{"formula": "HfCuIn", "sg": "P-62m", "case": "+0.5% biaxial strain in the (0001) plane", "xc": "r²SCAN", "volume [Å³ per atom]": 18.0}
{"formula": "Co3Ni2Cu2", "sg": "R3m", "xc": "PET-OMat-S (machine-learned potential)", "bulk modulus [GPa]": 177}
{"formula": "Ga7PAs4Sb2", "sg": "R3m", "xc": "r²SCAN", "energy of formation [eV per atom]": -0.36}
{"formula": "Co3Al4", "sg": "I4/mmm", "xc": "GGA-PBEsol", "net moment [μB per atom]": 0.33}
{"formula": "ZrTeS2", "sg": "Pm", "case": "+3% biaxial strain in the (001) plane, other dimensions held", "xc": "HSE06+D3(BJ)", "theoretical band gap [eV]": 1.01}
{"formula": "MoAu5", "sg": "Cmmm", "xc": "GGA-PBEsol", "remark": "not the ground state", "net moment [μB per atom]": 0.30}
{"formula": "NaBa2Fe2N3", "sg": "C2/c", "xc": "HSE", "theoretical band gap [eV]": 1.61}
{"formula": "CdZn3S4", "sg": "I-42m", "xc": "DD-RSH-CAM", "theoretical smallest direct gap [eV]": 3.511, "expt.": "Cd0.25Zn0.75S (alloy, P63mc): band gap = 3.2 eV (film, optical absorption)"}